Simulation summary

| Formula | Space group | Case | Theory | Remark | Result | experiment |
|---|---|---|---|---|---|---|
| monoclinic ordered Sc₀.₇₅In₀.₂₅N | #12 | - | DFT-r2SCAN | - | hole eff. mass (directional harmonic avg.) 0.448 m₀ | - |
| corundum-type diindium trioxide | #167 | (0001)-oriented surface, thickness t = 9.8 Å | CHGNet 0.3.0 (machine-learned potential) | - | surface energy 0.76 J/m2 | - |
| rhombohedral Ni₃O₆S | #146 | - | PBE+U | - | max. atomic spin moment ms 1.773 μ_B | - |
| Si2CO2 | I-4m2 | sheet, 1 layer | revPBE+D3(BJ) | - | electron affinity χ 4.31 eV | - |
| rhombohedral bismuth(III) iodide | - | atomically thin sheet, 2 ML | r2SCAN+rVV10 | - | electron affinity χ 3.89 eV | - |
| orthorhombic Mo₂NbS₈W | #25 | neutral S-site vacancy (VS) (site 1 of 4), 24-atom simulation cell | GFN1-xTB (tight binding) | - | N(E) within ~0.4 eV of EF 0.404 states/eV per atom | - |
| L12 Pt₃Ti | - | (1 1 1)-oriented surface, thickness t = 9.0 Å | DFT-r2SCAN | - | N(E) within ~0.2 eV of EF 0.481 states/eV per atom | - |
| trigonal Cd₂Te₃Zn | #156 | (112̄0)-oriented surface, thickness t = 6.9 Å | DFT (LDA) | - | electron affinity χ 4.05 eV | - |
| monoclinic Co₄Fe | #12 | (1 0 0)-oriented surface, thickness t = 7.1 Å | DFT-PBEsol | - | magnetic moment 1.88 μB/atom | - |
| orthorhombic FeSb₂ (iron diantimonide) | #58 | (0 1 0)-oriented surface, thickness t = 6.5 Å | DFT-PBE | - | magnetic moment 0.48 μB/atom | - |
| ferroelectric sodium nitrite | - | - | PBE+D3(BJ) | - | volume per atom 13.4 Å^3/atom | volume 13.83 Å³/atom (diffraction) |
| monoclinic Hf₂S₃Se₃Ti | #8 | atomically thin sheet, 1-layer slab | DFT-HSE06 | - | IP 6.14 eV | - |
| CdCl2 | R-3m | sheet, 2 layers | PBE0@PBE | - | calculated band gap Eg 5.81 eV | bulk CdCl2 (R-3m): band gap 6.4 eV (single crystal, near-normal-incidence reflectance) |
| FePd | R-3m | (10-10) surface, 4.7 Å film | DFT-PBE | - | avg. NN distance rNN 2.493 Å; vertical distance between the film's topmost and bottommost nuclei 3.555 Å; minimum interatomic distance 2.377 Å | - |
| trigonal ordered In₀.₅Ga₀.₅Sb | #156 | (112̄0)-oriented surface, thickness t = 8.9 Å | DFT-PBEsol | - | avg. NN distance rNN 2.682 Å; vertical distance between the film's topmost and bottommost nuclei 7.540 Å; minimum interatomic distance 2.616 Å | - |
| AgAu | P4/mmm | (101) surface, 11.7 Å film | DFT-r2SCAN | - | N(E) within ~0.2 eV of EF 0.264 states/eV per atom | - |
| AlGa3O6 | R3 | Sn substituting for Al, 1 in 4 | DFT-r2SCAN | doubtful: it includes the strain energy of another functional's geometry | energy of substitution 6.50 eV | - |
| MoSeTe | P63mc | sheet, 2 layers | DFT (LDA) | doubtful | electron affinity χ 3.69 eV | - |
| trigonal ordered In₀.₅Ga₀.₅S | #164 | neutral Ga antisite on the In site (GaIn), (0001) biaxial strain ε = +0.75%, 32-atom cell, relative to the pure elements | PET-OMAD-S+D3(BJ) (machine-learned potential) | - | defect formation energy -0.29 eV | - |
| hexagonal MoNbS₄ | #187 | neutral S antisite on the Nb site (SNb), (0001) biaxial strain ε = +3%, 24-atom cell, relative to the pure elements | rVV10 | - | defect formation energy 4.50 eV | - |
| rhombohedral CrF₃ (chromic fluoride) | #167 | neutral Cr self-interstitial (Crᵢ), F-rich limit, 32-atom supercell | DFT-r2SCAN | doubtful | defect formation energy 15.32 eV | - |
| trigonal Al₃InN₆Sc₂ | #157 | (101̄0)-oriented surface, thickness t = 14.8 Å | DFT-PBEsol | - | IP 4.30 eV | - |
| trigonal AlIn₂NP₂ | #156 | (112̄0)-oriented surface, thickness t = 7.7 Å | RPBE | - | electron affinity χ 4.23 eV | - |
| trigonal Mg₃N₆SiSn₂ | #157 | - | PW91 | doubtful: it includes the strain energy of another functional's geometry | enthalpy of formation -0.50 eV per atom | - |